CoCuAl<sub>2</sub> [I4/mmm], -2% strain applied along the [110] axis | TM | electronic density of states near the Fermi level (within about 0.2 eV) 0.483 states/eV per atom
CdSn<sub>4</sub>Se<sub>5</sub> [I4/m] | PET-OMAD-S (machine-learned potential) | mean atomic volume 26 Å³ per atom
CaPtGa6 [P4/mmm] | r2SCAN | electronic density of states near the Fermi level (within about 0.2 eV) 0.261 states/eV per atom
ordered PbGe<sub>0.75</sub>Sn<sub>0.25</sub> [Amm2], at 1 GPa | LDA | electronic density of states near the Fermi level (within about 0.2 eV) 0.195 states/eV per atom
Na3TaF8 [C2/c], -1% biaxial strain in the (100) plane | B1WC | computed energy band gap 6.8 eV
Na2AgCoCl6 [P-3m1] | PET-OMat-S (machine-learned potential) | formation energy per atom -1.2 eV/atom
YAgO<sub>3</sub> [R-3c], in the YCuO<sub>3</sub> lattice | r2SCAN (remark: doubtful) | electronic density of states near the Fermi level (within about 0.2 eV) 0.113 states/eV per atom
SiI<sub>3</sub>At [Pmn2<sub>1</sub>], at 2 GPa | rev-vdW-DF2 | mean atomic volume 37 Å³ per atom
IrPt<sub>8</sub> [I4/mmm] | PBEsol | formation energy per atom 0.0 eV/atom
Pb<sub>3</sub>Cd<sub>2</sub>S<sub>5</sub> [I4/mmm] | PBEsol | formation energy per atom -0.5 eV/atom
Zr8MnNi [C2/m], +1.5% uniaxial strain along [010] | r2SCAN | electronic density of states near the Fermi level (within about 0.2 eV) 1.136 states/eV per atom | strain energy 2.190 meV per atom | uniaxial tensile stress (negative in compression) 2.014 GPa
wurtzite aluminum nitride, [1-100]–[11-20] shear strain: +3% | PBEsol | strain energy 3.573 meV per atom | shear stress 3.651 GPa
CaV<sub>2</sub>O<sub>4</sub> [Fd-3m] | PBEsol | formation energy per atom -2.5 eV/atom
ZrPdSi [Pnma] | r2SCAN | mean atomic volume 16 Å³ per atom
CsHgN<sub>3</sub>O<sub>6</sub> [R3], -4.5% isotropic strain within the (0001) plane | r2SCAN | mean atomic volume 15 Å³ per atom
potassium tantalate (KTaO<sub>3</sub>) [Pm-3m] | PET-OMat-S (machine-learned potential) | mean atomic volume 13 Å³ per atom [observed: volume = 12.69 Å³/atom (298 K, diffraction)]
FeCoPt [Pnma] | PET-OMat-S (machine-learned potential) | bulk modulus B<sub>0</sub> 205 GPa
InSH [Pm] | mBEEF (remark: doubtful: it includes the strain energy of another functional's geometry) | formation energy per atom -0.4 eV/atom
Sc<sub>2</sub>NiGa [P4/mmm] | r2SCAN | electronic density of states near the Fermi level (within about 0.2 eV) 0.551 states/eV per atom | average Fermi velocity 4.230 10⁵ m/s
ordered Y<sub>2</sub>CoIn<sub>0.5</sub>Ga<sub>1.5</sub> [Cm], -1.5% strain applied along the [010] axis | PBEsol | electronic density of states near the Fermi level (within about 0.2 eV) 0.723 states/eV per atom | strain energy 0.327 meV per atom | uniaxial tensile stress (negative in compression) -0.477 GPa
In7GaSe5S3 [P3m1], at 3 GPa | PBEsol+D3(BJ) | mean atomic volume 25 Å³ per atom
HfRuGe [Pnma], +0.5% biaxial strain in the (100) plane | PBEsol | mean atomic volume 16 Å³ per atom
HfCrAl<sub>6</sub> [P4/mmm] | PET-OMat-S (machine-learned potential) | minimum optical phonon frequency ω<sub>min</sub> at the Γ point (imaginary modes negative) 121.8 cm⁻¹
Ga<sub>3</sub>Se<sub>2</sub>S [P3m1] | LDA | hole effective mass (harmonic mean over directions) 0.232 m₀